Computed values

Calculations on Li2Mo2O5(SeO3)2 [Pmn2_1, #31] with PBE+D3 yield a cell parameter a of 8.307 Å, a b-axis length of 16.701 Å and a c of 19.273 Å.
Calculations on rutile MgF2 [P4_2/mnm, #136] with BEEF-vdW yield a cell parameter a of 4.736 Å and a c of 3.114 Å. In the lab, it shows a = 4.65, c = 3.07 Å (C4 (rutile) type).
With r2SCAN0, we obtain for rutile NiF2 a cell parameter a of 4.633 Å and a c of 3.058 Å. As measured, it has a = 4.65, c = 3.083 Å (rutile).
Calculations on PdPb2 [I4/mcm, #140] with BEEF-vdW yield a cell parameter a of 7.113 Å and a c of 6.011 Å. Experiment gives it a = 6.849, c = 5.833 Å (CuAl2 type, X-ray diffraction).
With optB88-vdW, we obtain for Th3N4 [R-3m, #166] a cell parameter a of 3.884 Å and a c of 27.422 Å. Experiment gives it a = 3.871, c = 27.385 Å (hR7).
Calculations on SnF4 [I4/mmm] with BEEF-vdW yield a cell parameter a of 4.175 Å and a c of 8.534 Å. Experiment gives it a = 4.048, c = 7.93 Å (SnF4 type).
With HSE06, we obtain for langasite-type Sr3Ga3TaSi2O14 a cell parameter a of 8.327 Å and a c of 5.079 Å. In experiments on Sr3Ga3TaSi2O14 (P321), a = 8.293, c = 5.078 Å (diffraction).
With vdW-DF-cx, we obtain for fcc Ag a cell parameter a of 4.065 Å. When it is measured, a = 4.09 Å (fcc).